Cd4ZnS4Te [Imm2], neutral Cd interstitial, 30-atom cell | HSE06 | calculated widest gap near the Fermi level 0.596 eV | calculated gap between filled and empty levels 0.000 eV
tetragonal Cs2AsBr5 [I4mm] | HSEsol | calculated widest gap near the Fermi level 3.464 eV | calculated gap between filled and empty levels 3.464 eV
orthorhombic ordered K0.2Na0.8I [Immm] | HSE06 | calculated widest gap near the Fermi level 4.577 eV | calculated gap between filled and empty levels 4.577 eV
monoclinic SrTaF7 [P2_1/m], Cl_F center (site 3 of 5), sublattice concentration 1/28 | DD-r2SCANH | calculated widest gap near the Fermi level 8.648 eV | calculated gap between filled and empty levels 8.648 eV
rhombohedral Sr2CuO2Cl [R-3m] | MGGAC | calculated widest gap near the Fermi level 2.988 eV | calculated gap between filled and empty levels 2.988 eV
ZnInAsSe [R3m] | HSE06 | calculated widest gap near the Fermi level 0.987 eV | calculated gap between filled and empty levels 0.987 eV
monoclinic Al7P4As3 [Cm], Si_As center (site 1 of 3), sublattice concentration 1/6 | HSE06 | calculated widest gap near the Fermi level 1.399 eV | calculated gap between filled and empty levels 0.000 eV
sodalite-type tetracalcium trialuminate | HSE06 | calculated widest gap near the Fermi level 5.596 eV | calculated gap between filled and empty levels 5.596 eV
rhombohedral Y2Sc3In2N7 [R3m], O_N center (site 3 of 7), sublattice concentration 1/21 | TASK | calculated widest gap near the Fermi level 1.540 eV | calculated gap between filled and empty levels 0.000 eV
monoclinic Y3Sc2GaN6 [Cm], neutral Sc_Y center (site 2 of 3), supercell size: 36 atoms | DD-r2SCANH | calculated widest gap near the Fermi level 1.845 eV | calculated gap between filled and empty levels 1.845 eV
hexagonal CsPbCO3F [P-6m2] | mBJ | calculated widest gap near the Fermi level 5.207 eV | calculated gap between filled and empty levels 5.207 eV [observed: band gap 4.1 eV (experimental value quoted from Tran et al. 2014)]
Al4GeSiO10 [Amm2], neutral O vacancy (site 2 of 6), 48-atom cell | HSE06 | calculated widest gap near the Fermi level 3.314 eV | calculated gap between filled and empty levels 3.314 eV
monoclinic ordered In0.25Al0.75P0.5As0.5 [Cm] | r2SCAN+D3(BJ) | calculated widest gap near the Fermi level 1.811 eV | calculated gap between filled and empty levels 1.811 eV
tetragonal SrCu2B2O6 [I4/mcm], Ag_Cu center, sublattice concentration 1/8 | HSE06 (remark: not the ground state; doubtful) | calculated widest gap near the Fermi level 2.364 eV
rhombohedral Al3PO7 [R3m], neutral V_O center (2-fold site), supercell size: 33 atoms | r2SCANh | calculated widest gap near the Fermi level 6.156 eV | calculated gap between filled and empty levels 6.156 eV
cubic BN (boron nitride) [F-43m], P_N center, sublattice concentration 1/27 | HSE06@PBE | calculated widest gap near the Fermi level 4.937 eV | calculated gap between filled and empty levels 4.937 eV [observed: undoped BN (zincblende, F-43m): band gap 6.4 eV (300 K)]